First-principles data

Calculations on SrIn5 (P6/mmm) with PET-MAD-S 1.6 (machine-learned potential) yield a volume of 27.3 A^3/atom.
Calculations on ordered Ta3ZnGa0.5Al1.5 (C2) with HISS yield a volume of 16.2 A^3/atom.
With r2SCAN+D3(BJ)+SOC, we obtain for RbCsSc2Se4 (P-6m2) a volume of 27.8 A^3/atom.
With hybrid DFT (HSE06), we obtain for ZnIn3PTe4 (P1) a volume of 32.2 A^3/atom.
Calculations on Y3BiO2S4 (Cm) with DFT (LDA) yield a volume of 18.9 A^3/atom.
With LDA+U, we obtain for ZnAl2Se3S (Cm) a volume of 21.7 A^3/atom.
Calculations on HfAg (P4/nmm) with DFT (r2SCAN) yield a volume of 19.3 A^3/atom.
Calculations on L12 Pt3Ti (Pm-3m) with EAM (force field) yield a volume of 15.5 A^3/atom. In the lab, Pt3Ti (Pm-3m) shows a volume of 14.80 Å³/atom (diffraction).
Calculations on HfPdAl2 (P4/mmm) with DFT (r2SCAN) yield a volume of 16.5 A^3/atom.
With SevenNet-l3i5 (machine-learned potential), we obtain for Ta2Fe (P-3m1) (under 2.5 GPa pressure) a volume of 15.2 A^3/atom.
Calculations on GaPTe2 (R-3m) with PET-OMat-S (machine-learned potential) yield a volume of 24.7 A^3/atom.
Calculations on ZnAl2SnAs4 (I-42m) with DFT-PBEsol yield a volume of 23.9 A^3/atom.
Calculations on L10 MnPd (-2.25% strain applied along the [110] axis) with DFT (LDA) yield a volume of 13.4 A^3/atom. Experiment gives unstrained MnPd (P4/mmm) a volume of 14.84 Å³/atom (diffraction).
Calculations on Ta2S5 (Cmmm) with DFT-PBEsol yield a volume of 23.8 A^3/atom.
With PET-OMat-S (machine-learned potential), we obtain for Hf2Si (dihafnium silicide) (P63/mmc) a volume of 18.5 A^3/atom.
With DFT-PBEsol, we obtain for LiRh (P-6m2) a volume of 12.9 A^3/atom.
With hybrid DFT (HSE06), we obtain for Sn2GeC5 (P3m1) a volume of 12.5 A^3/atom.
With vdW-DF, we obtain for K3H2F (I4/mmm) a volume of 22.2 A^3/atom.
Calculations on VAu5 (P2/m) (+0.75% biaxial strain in the (001) plane) with DFT-PBEsol yield a volume of 16.7 A^3/atom.
Calculations on LiBa2AgAs2 (P-6m2) with DFT (r2SCAN) yield a volume of 27.6 A^3/atom.
With EAM (force field), we obtain for A15 Ta3Au a volume of 18.9 A^3/atom. As measured, it has a volume of 17.78 Å³/atom (diffraction).
Calculations on Sc3CoIn2 (P4/mmm) ((110)-plane biaxial strain: -2.4%) with BEEF-vdW yield a volume of 19.8 A^3/atom.
Calculations on Pt3Ag (C2/m) with DFT (r2SCAN) yield a volume of 15.6 A^3/atom. Experimentally, Pt3Ag (Pm-3m) has a volume of 14.83 Å³/atom (diffraction).
With rVV10, we obtain for ordered Hf0.5Ti0.5NBr (P2/m) a volume of 17.8 A^3/atom.
Calculations on NbTiN (P31m) with r2SCAN+rVV10 yield a volume of 12.8 A^3/atom.
With DFT-PBEsol, we obtain for ordered Rb0.5Na0.5TlBr0.5Cl1.5 (Pm) a volume of 31.8 A^3/atom.
Calculations on CuNO3 (R-3c) with DFT (r2SCAN) yield a volume of 9.9 A^3/atom.
Calculations on zinc blende indium nitride with DFT-PBEsol yield a volume of 15.5 A^3/atom. Measurements on InN (P63mc) find a volume of 15.39 Å³/atom (diffraction).
Calculations on Al5Si (Cmmm) with DFT-PBEsol yield a volume of 15.8 A^3/atom.
Calculations on ordered Ge0.125Si0.875 (Pmm2) (+1% strain applied along the [001] axis) with Tersoff (force field) yield a volume of 20.4 A^3/atom.
With SevenNet-l3i5 (machine-learned potential), we obtain for VPd2Pt (P4/mmm) ((100)-plane biaxial strain: -2.4%) a volume of 14.7 A^3/atom.
With BLYP, we obtain for Al3NP2 (P63mc) (under 7.5 GPa pressure) a volume of 16.8 A^3/atom.